Calculated properties

We ran DFT (r2SCAN) on Bi$_3$SbV$_4$O$_{16}$ (P2, no. 3) (biaxial ε$_∥$ = +0.8%, (100) plane) and found that its strain energy per atom is 0.507 meV/atom and its avg. in-plane stress (+ = tension) is 1.028 GPa. We ran DFT (r2SCAN) on Ta$_2$MoPd$_9$ (P4/mmm, no. 123) (+3.6% biaxial strain parallel to (001), zero out-of-plane strain) and found that its total magnetic moment per atom is 0.35 μB/atom. When C$_6$H$_5$ClN$_2$O$_2$ (Pc, no. 7) (under an applied pressure of 1.5 GPa) is calculated with rVV10, the unit-cell parameter a is 10.65 Å, the b-axis length is 3.506 Å, the c-axis length is 16.73 Å, the mass per unit volume is 1.845 g/cm³, the mean nearest-neighbour distance is 1.202 Å and the shortest O–X distance (X in the first shell) is 1.256 Å. Experiment gives C6H5ClN2O2 (Pc) a = 11.272, b = 3.802, c = 17.016 Å (single crystal, 293 K, single-crystal diffraction, on the paper's own axes). When AlBAs$_2$ (Cm, no. 8) is calculated with DFT (r2SCAN), the calculated minimum direct energy gap is 0.803 eV. When ordered Ge$_{0.2}$Si$_{0.8}$ (Imm2, no. 44) is calculated with CHGNet 0.3.0 (machine-learned potential), the V/N is 21.1 Å³ per atom. When Pd$_3$Cu$_2$AgIn$_2$ (R3m, no. 160) is calculated with optB88-vdW, the average DOS within approximately ±0.2 eV of the Fermi level is 0.354 states/eV per atom. We ran DFT (PBEsol) on Ag$_5$Ge (R32, no. 155) and found that its mass per unit volume is 10.15 g/cm³, its mean nearest-neighbour distance is 2.865 Å, its unit-cell parameter a is 4.968 Å, its c-axis length is 14.05 Å and its mean bond length between the Ag site and its 12 nearest neighbours is 2.868 Å. We ran r²SCAN+D3(BJ) on C$_5$H$_6$N$_2$O$_5$ (P-1, no. 2) (biaxial ε$_∥$ = +2.4%, (001) plane) and found that its reciprocal of the direction-averaged inverse hole effective mass is 2.190 m0, its strain energy per atom is 0.894 meV/atom and its avg. in-plane stress (+ = tension) is 0.680 GPa. We ran GW (G₀W₀@r²SCAN) on SrPS$_4$ (P-1, no. 2) and found that its calculated minimum direct energy gap is 3.959 eV. When Ni$_2$SiO$_4$ spinel (under an applied pressure of 10 GPa) is calculated with MACE-MPA-0 (machine-learned potential), the V/N is 9.3 Å³ per atom. Measurements on Ni2SiO4 (Fd-3m) at ambient pressure find a volume of 9.30 Å³/atom (293 K, diffraction). When Sc$_2$Co$_3$Ir$_3$B$_4$ (P6/mmm, no. 191) (+1.12% shear deformation between [1-100] and [0001]) is calculated with DFT (r2SCAN), the average DOS within approximately ±0.4 eV of the Fermi level is 0.402 states/eV per atom, the spin polarization ratio near the Fermi energy is 19.72 %, the maximum local spin moment is 0.729 Bohr magnetons, the strain energy per atom is 0.633 meV/atom and the stress in shear is 1.543 GPa. When C15 PuNi2 (Fd-3m) is calculated with DFT (PBEsol) (remark: doubtful: the cell is unstable against strain in DFT), the shear modulus (VRH average) is 60.51 GPa, the aggregate Young's modulus Y (VRH) is 160.2 GPa, the single-crystal elastic constant C11 is 222.3 GPa, the single-crystal elastic constant C12 is 115.4 GPa, the single-crystal elastic constant C44 is 65.74 GPa and the Hill-averaged Poisson ratio is 0.323. When Fe$_8$Hg (I4/mmm, no. 139) is calculated with vdW-DF2, the total magnetic moment per atom is 2.13 μB/atom. We ran DFT (r2SCAN) on Hf$_5$ZrZn$_2$O$_2$ (Amm2, no. 38) (under an applied pressure of 4 GPa) and found that its d$_{max}$ from Zr to its first coordination shell is 2.270 Å and its ΔV/V$_0$ is -2.403 %. When CCl$_3$F$_3$Ge (C2/m, no. 12) (at the lattice parameters of CCl$_3$F$_3$Si) is calculated with HSE06+D3(BJ) (remark: doubtful), the reciprocal of the direction-averaged inverse hole effective mass is 3.546 m0. We ran EV93 on LiAlSnSe$_4$ (I-4, no. 82) (remark: doubtful) and found that its electron effective mass m* is 0.86 m0.